{"compound": "rutile TiO2 with 2 Dy for Ti and 1 O vacancy in 8 formula units", "system": "lowest arrangement found, stress-free, space group Imm2, the ideal rutile cell's axes a ≤ b", "method": "LDA", "remark": "not checked against measurements", "a-axis length [angstrom]": 4.703, "lattice constant b [angstrom]": 4.703, "c [angstrom]": 3.107, "V/Z [Å³]": 34.18, "greatest deviation of any interaxial angle from 90° [deg]": 5.9}
{"compound": "Al-substituted anatase TiO2 with 4 Al on the Ti sublattice and 2 vacancies on the O sublattice per 16 f.u.", "system": "most stable configuration found, cell and ions fully relaxed, P-1 symmetry, ideal anatase axes (a ≤ b)", "method": "r2SCAN+rVV10", "remark": "not checked against measurements; a lower form of the anatase cell exists", "a-axis length [angstrom]": 3.520, "lattice constant b [angstrom]": 3.806, "c [angstrom]": 9.989, "V/Z [Å³]": 33.15, "greatest deviation of any interaxial angle from 90° [deg]": 7.9}
{"compound": "wurtzite AlN with Sc on 25% of the cation sites", "system": "(0001) film at -1% biaxial strain, one quasi-random Al36Sc12N48 cell", "method": "r2SCAN+rVV10", "remark": "not checked against measurements", "cell length a [angstrom]": 3.188, "lattice parameter c [angstrom]": 5.047}
{"compound": "anatase TiO2 with 1 Dy for Ti and 1 interstitial H in 8 formula units", "system": "lowest arrangement found, stress-free, space group P1, the ideal anatase cell's axes a ≤ b", "method": "r2SCAN+rVV10", "remark": "not checked against measurements", "a-axis length [angstrom]": 3.768, "lattice constant b [angstrom]": 3.801, "c [angstrom]": 10.090, "V/Z [Å³]": 36.12, "greatest deviation of any interaxial angle from 90° [deg]": 0.8}
{"compound": "rocksalt-structured AlN with substitutional Dy at a cation fraction of 16.7%", "system": "zero pressure, one Al40Dy8N48 SQS", "method": "LDA", "remark": "not checked against measurements", "cell length a [angstrom]": 4.204}
{"compound": "zinc blende Al0.67Sc0.33N with Ga on 8.33% of the cation sites", "system": "stress-free, one quasi-random Al28Sc16Ga4N48 cell", "method": "r2SCAN+rVV10", "cell length a [angstrom]": 4.541}
{"compound": "HfO2 in the polar orthorhombic Pca2_1 structure doped with Si at 3.12% of cation sites and containing uncompensated O vacancies at 1.56% of O sites", "system": "zero pressure, one Hf31SiO63 SQS", "method": "r2SCAN", "remark": "not checked against measurements", "cell length a [angstrom]": 5.250, "b [angstrom]": 5.012, "lattice parameter c [angstrom]": 5.031}
{"compound": "Heusler AlVNi2", "method": "r2SCAN", "remark": "the lattice has imaginary phonons at 295 K in one or more functionals", "cell length a [angstrom]": 5.7484, "expt.": "a = 5.8 Å"}
{"compound": "Y-doped polar orthorhombic ZrO2 (Pca2₁) with Y on 12.5% of cation sites and charge-compensating vacancies on 3.12% of O sites", "system": "(111) film, 0% biaxial strain, one Zr28Y4O62 SQS", "method": "r2SCAN+rVV10", "remark": "not checked against measurements; a more distorted form of the stress-free polar phase is lower", "cell length a [angstrom]": 5.280, "b [angstrom]": 5.106, "lattice parameter c [angstrom]": 5.160}
{"compound": "magnesium- and titanium-codoped wurtzite AlN, with 8.33% and 8.33% of cation sites occupied, respectively", "system": "(0001) film, 0% biaxial strain, one Al40Mg4Ti4N48 SQS", "method": "LDA", "remark": "not checked against measurements", "cell length a [angstrom]": 3.131, "lattice parameter c [angstrom]": 4.941}
{"compound": "rutile TiO2 supercell (8 formula units) with 4 Hf substituting for Ti", "system": "single SQS, zero stress, space group Cm, ideal rutile axes with a ≤ b", "method": "LDA", "remark": "not checked against measurements", "a-axis length [angstrom]": 4.683, "lattice constant b [angstrom]": 4.683, "c [angstrom]": 3.062, "V/Z [Å³]": 33.57, "greatest deviation of any interaxial angle from 90° [deg]": 0.6}
{"compound": "zb-AlN:Sc with Sc on 8.33% of cation sites", "system": "zero pressure, one Al44Sc4N48 SQS", "method": "PBEsol", "cell length a [angstrom]": 4.416}
{"compound": "layered h-AlN (constrained flat) with 8.33% B on the cation sublattice and the dopants successively filling adjacent c-planes", "system": "variable-cell relaxation to zero stress, Al44B4N48 supercell", "method": "r2SCAN", "remark": "not checked against measurements", "cell length a [angstrom]": 3.234, "lattice parameter c [angstrom]": 4.228}
{"compound": "ScCu2", "space_group": "I4/mmm", "method": "RPBE", "cell length a [angstrom]": 3.348, "c [angstrom]": 8.473}
{"compound": "Zn-doped rocksalt Al0.75Sc0.25N with 18.8% cation substitution and charge-compensating vacancies on 6.25% of the nitrogen sites", "system": "zero pressure, one Al27Sc12Zn9N45 SQS", "method": "PBEsol", "remark": "not checked against measurements", "cell length a [angstrom]": 4.225}
{"compound": "Mg-doped wurtzite ZnO with Mg on 50% of cation sites", "system": "(0001) film, +3% biaxial strain, one Zn24Mg24O48 SQS", "method": "r2SCAN+rVV10", "remark": "not checked against measurements", "cell length a [angstrom]": 3.345, "lattice parameter c [angstrom]": 4.890}